Task: estimate the GGA-PBEsol result for manganese metal (space group Cmcm, no. 63).
Answer: calculated VBM–CBM gap 0.00 eV
In experiments on Mn (P4132), the band gap is 0 eV (a metal, no gap).

Q: What does LDA (VWN) give for Nb2Zr3N5 (space group C2/m, no. 12)?
A: The average DOS within approximately ±0.4 eV of the Fermi level is 0.338 states/eV per atom.

Q: What does PET-MAD-S 1.6 (machine-learned potential) give for tellurium replacing bismuth (TeBi) in BiFr3 (space group Fm-3m, no. 225) (1 in every 8 substituted)?
A: The substitutional energy is -1.46 eV.

Task: estimate the HSE result for the (001) surface of PdBiAs (space group P213) (12.7 Å film).
Answer: calculated VBM–CBM gap 0.00 eV

Task: estimate the HSE result for chlorine replacing sulfur (ClS) (site 2 of 10) in InZn3CuS5 (space group P1, no. 1) (with 10% chlorine) (remark: doubtful: a hybrid seldom loses a moment, so this one has probably kept a false state from its start).
Answer: calculated widest gap in the density of states around EF 1.192 eV, calculated ε(lowest unoccupied) − ε(highest occupied) 0.000 eV, net spin magnetic moment per cell 0.000 Bohr magnetons and largest local spin magnetic moment μ_spin 0.000 Bohr magnetons

Q: What does r2SCAN+D3(BJ) give for RuTa4 (space group I4/m, no. 87)?
A: The calculated VBM–CBM gap is 0.00 eV.

Task: estimate the TASK result for the (11-20) facet of LaOH (space group R-3m, no. 166) (d_slab = 10.0 Å).
Answer: ionisation energy 3.97 eV

Q: What does HSE12s give for antimony replacing selenium (SbSe) (site 4 of 4) in Pt2SnTiSe8 (space group P-1, no. 2) (1 in every 16 substituted)?
A: The average DOS within approximately ±0.4 eV of the Fermi level is 0.182 states/eV per atom.